First-principles data

rhombohedral KNbO3 (R3m), +1.5% shear strain between [11-20] and [1-100] / DFT (r2SCAN) (remark: without LO-TO splitting) / highest zone-center phonon: 592 cm-1 [expt.: unstrained KNbO3 (R3m): highest zone-centre phonon 600 cm⁻¹ (A1(TO) frequency)]
CB4Cl6O (R3m) / HSE06+D3(BJ) / theoretical band gap: 5.35 eV
Ba2RuInO6 (Fm-3m, #225) / PBEsol+SOC (remark: not the ground state) / largest spin moment on one atom: 1.863 μB / largest orbital moment on one atom, in size: 0.040 μB
Ta2WTi2 (I4mm, #107) / DFT (r2SCAN) / density of states within about 0.2 eV of the Fermi level: 1.625 states/eV per atom / Drude plasma energy (mean over directions): 5.868 eV / Drude plasma energy (in the basal plane): 6.622 eV / Drude plasma energy (along c): 3.949 eV / resistivity times mean free path, ρλ (mean over directions): 5.398 10⁻¹⁶ Ω m² / resistivity times mean free path, ρλ (in the basal plane): 4.317 10⁻¹⁶ Ω m²
AlGa2P2Sb (Cm), +2% biaxial strain in the (100) plane, other dimensions held / DFT (PBEsol) (remark: doubtful) / mean electronic relative permittivity: 12.31 / long-wavelength refractive index (mean over directions): 3.508
AgZnAlS3 (Cm) / r2SCAN+D4 / hole mass (harmonic mean over directions): 1.263 m_e
GaAl2P2As (P3m1), at 1.5 GPa / PBE0-1/3 / theoretical smallest direct gap: 3.912 eV
SrPbCdO2Cl2 (Cm, #8) / DFT (PBEsol) / lowest optical phonon at the zone centre (negative if imaginary): 59.27 cm⁻¹ / mean electronic relative permittivity: 4.328 / long-wavelength refractive index (mean over directions): 2.080
CuCd (Pnma, #62) / hybrid DFT (HSE06) / volume: 16.3 Å³/atom
CuNiGe4 (R-3m, #166) / revTPSS / theoretical band gap: 0.00 eV
BaPdAs2 (Cmcm, #63) / PET-MAD-S 1.6 (machine-learned potential) (remark: without LO-TO splitting) / highest zone-center phonon: 190 cm-1
TiIrNiGe (I-4m2, #119) / PET-OMat-S (machine-learned potential) / lowest optical phonon at the zone centre (negative if imaginary): 128.6 cm⁻¹
RbNa2SbO4 (I-42m, #121), +2% (001) biaxial strain / hybrid DFT (HSE06) / theoretical smallest direct gap: 4.393 eV
Ba2PbV6O18 (C222) / DFT (r2SCAN) / electron effective mass: 2.97 m_e
AgCuIn2Te4 (I-4, #82), at 1 gigapascals / PET-OMat-S+D3(BJ) (machine-learned potential) / lowest optical phonon at the zone centre (negative if imaginary): 27.49 cm⁻¹
Hf3S2SeTe3 (R3, #146) / r2SCAN+D3(BJ) / lowest optical phonon at the zone centre (negative if imaginary): 62.85 cm⁻¹